Simulation summary

Formula, Space group, Case, Theory, Remark, Result, experimental value
ZnAsP, R3m, -, GGA-PBEsol, -, volume 17 Å³/atom, -
CoSeS, Pmn21, -, GGA-PBEsol, -, density of states within about 0.4 eV of the Fermi level 0.725 states/eV per atom; spin polarisation near the Fermi level 1.16 %; largest spin moment on one atom 0.176 μB, -
NbMo2Co3, P-6m2, -, r²SCAN, -, density of states within about 0.4 eV of the Fermi level 0.980 states/eV per atom; spin polarisation near the Fermi level -22.31 %; largest spin moment on one atom 1.129 μB, -
Nb2SeS, Pmm2, 3/3 SL, r²SCAN, -, mean distance from Se to its 6 nearest neighbours 2.627 Å, -
Y2Pt2NiPdIn2, P3m1, 1 + 1 superlattice, MN12-SX, -, density of states within about 0.4 eV of the Fermi level 0.454 states/eV per atom, -
TaPt2, Cmcm, -, MS2, doubtful: it includes the strain energy of another functional's geometry, formation energy -0.7 eV/atom, -
MgZnPb2Bi4, P4/mmm, 2/2 SL, GGA-PBEsol, -, volume 28 Å³/atom, -
ScGaNb2O8, P-1, 2/2 SL, GGA-PBEsol, -, formation energy -2.8 eV/atom, -
CoCuAuNi2, P4mm, 1/1 SL, r²SCAN, -, formation energy 0.1 eV/atom, -
TaNb, R-3m, -, r²SCAN, -, formation energy 0.1 eV/atom, -
W4Cr, R-3m, -, vdW-DF-cx, -, calculated band gap 0.0 eV, -
HfScGa4, Pmma, 2/2 SL, GGA-PBEsol, -, formation energy -0.5 eV/atom, -
Ba2Sr2SeSTe2, Pmm2, 1/1 SL, GGA-PBEsol, -, volume 35 Å³/atom, -
Hf2Ga, I4/mcm, -, PET-MAD-S 1.6 (machine-learned potential), -, formation energy -0.5 eV/atom, -
SrLu2H8, P4/mmm, -, r²SCAN, -, calculated band gap 0.0 eV, -
Mn2CoGa, F-43m, -, MS-PBEl, "doubtful: the run may have ended in a false, metastable or unconverged electronic or spin state", volume 13 Å³/atom, -
TiNbAl2, P4/mmm, 3/3 SL, r²SCAN, -, formation energy -0.4 eV/atom, -
NaCdInS3, Cm, -, GGA-PBEsol, -, volume 26 Å³/atom, -
VCrB2, Amm2, 3/3 SL, GGA-PBEsol, -, volume 8 Å³/atom, -
Ge2AsP, Amm2, 1 + 1 superlattice, SOGGA, -, volume 18 Å³/atom, -
Mg4ZnSiAl4, Pmma, 2/2 SL, GGA-PBEsol, -, density 2.759 g/cm³; mean distance to the nearest neighbour 2.774 Å; mean distance from Zn to its 12 nearest neighbours 2.965 Å; mean distance from Si to its 12 nearest neighbours 2.961 Å, -
BaCa2Mg, P4mm, -, HSE, -, elastic constant C33 17.55 GPa; elastic constant C44 12.40 GPa; Poisson's ratio (Hill average) 0.303; longitudinal speed of sound in a polycrystal 3.317 km/s; transverse speed of sound in a polycrystal 1.765 km/s; elastic Debye temperature 167.3 K, -
Mg2Cd4S4TeSe, Cm, -, r²SCAN, -, formation energy -1.0 eV/atom, -
NbMoRu2Co2, P-6m2, 1/1 SL, r²SCAN, "doubtful: the average over energy may be far from the value at the Fermi level itself, and can even change the other way", density of states within about 0.4 eV of the Fermi level 0.644 states/eV per atom, -
VFeNiPt, P4/mmm, 1/1 SL, PET-OMat-S (machine-learned potential), -, volume 13 Å³/atom, -
cubic BaZrO3, Pm-3m, -, MACE-MPA-0 (machine-learned potential), -, volume 15 Å³/atom, volume = 14.73 Å³/atom (diffraction)
Cd2Ti4SiC, P2/m, 1/1 SL, r²SCAN, -, formation energy -0.4 eV/atom, -
CuAl2Ru2, P4/m, 1/1 SL, r²SCAN, -, density 8.068 g/cm³; mean distance to the nearest neighbour 2.536 Å; lattice constant a 6.562 Å; lattice constant c 3.055 Å; mean distance from Al to its 12 nearest neighbours 2.691 Å; mean distance from Ru to its 12 nearest neighbours 2.693 Å, -
Mg2TiVIr2Zn2, P-4m2, 1/1 SL, SG4, -, reflectance at 589 nm 58.37 %; refractive index at 589 nm 3.013; extinction coefficient at 589 nm 3.584; refractive index at 193 nm 1.348; extinction coefficient at 193 nm 2.022, -
Sc2Al, P63/mmc, -, WC, -, density of states within about 0.4 eV of the Fermi level 1.154 states/eV per atom, -
UPS, P4/nmm, -, OFR2, -, magnetic moment 0.7 μB/atom, "saturation moment per atom = 0.3433 μB (single crystal, 20 K, vibrating-sample magnetometry)"
In2SeS, P2/m, 1/1 SL, GGA-PBEsol, doubtful: it relaxed to a cell whose proportions differ from the given one's by over 8%, electron effective mass 0.19 m_e, -